Calculated properties

Formula, Symmetry, System, Method, Remark, Result, experiment
W2S3Se, -, 2D sheet, LDA, doubtful, electron affinity 3.93 eV, -
full-Heusler Co2MnGa, -, -, PBEsol, -, elastic constant C12 191.0 GPa; elastic constant C44 161.2 GPa; largest spin moment on one atom 2.575 μB; Poisson's ratio (Hill average) 0.310; longitudinal speed of sound in a polycrystal 6.207 km/s; transverse speed of sound in a polycrystal 3.256 km/s, "ordered moment 3 μB (L21, for Mn)"
LaSc2RuO6, R3, +2.25% [0001]/[1-100] shear strain, PBEsol, -, largest spin moment on one atom 0.588 μB; energy relative to the unstrained cell 0.830 meV/atom; shear stress 0.975 GPa, -
InGaPAs, P-4m2, (110) plane strained biaxially by -3.6%, PBE, -, volume 24.0 Å³/atom, -
YLuSi2O7, C2/m, (100) plane strained biaxially by -1.5%, PBEsol, -, calculated smallest direct gap 4.830 eV, -
Sc10Ge3Si3, P-62m, -, MACE-MPA-0 (machine-learned potential), -, volume 20.0 Å³/atom, -
Na2HgI4, I-4, (001) plane strained biaxially by +2%, PBEsol, -, "hole mass (harmonic mean over directions) 0.890 m_e; energy relative to the unstrained cell 0.609 meV/atom; mean in-plane stress, positive in tension 0.101 GPa", -
InGa2AlSb4, R3m, (11-20) plane strained biaxially by +1%, PBE, -, lattice constant a 4.502 Å; lattice constant c 44.27 Å; density 4.965 g/cm³; mean distance to the nearest neighbour 2.729 Å; shortest distance from Al to its first shell of neighbours 2.720 Å; longest distance from Al to its first shell of neighbours 2.743 Å, -
W3ZrSi5, Cm, -, rev-vdW-DF2, -, volume 15.1 Å³/atom, -
CdHgZn2S4, P3m1, at 8 GPa, PBE+D3(BJ), -, mean electron effective mass 0.13 m_e, -
HfO2 (hafnium oxide), P4_2/nmc, (110) plane strained biaxially by -3%, PBE, doubtful, static dielectric constant 48.5, HfO2 (phase not stated): static permittivity 25 (gate dielectric)
CdZnSi2O6, R3, +1.5% biaxial strain in the (0001) plane, r2SCAN, doubtful, hole mass (harmonic mean over directions) 2.232 m_e, -
Hf2Ti2Si3Ge, Pm, -, PBE, -, density of states within about 0.2 eV of the Fermi level 0.283 states/eV per atom, -
matlockite PbFCl, -, "-2.25% (001) biaxial strain, out-of-plane dimension fixed", r2SCAN, -, calculated smallest direct gap 4.005 eV, "unstrained PbFCl (P4/nmm): band gap 5.2 eV (single crystal, reflection spectroscopy)"
V6AlSb, Pm-3, cell parameters taken from V6AlAs, LDA, -, calculated band gap 0.00 eV, -
Pb2SiC, P-6m2, -, r2SCAN+rVV10, -, volume 27.7 Å³/atom, -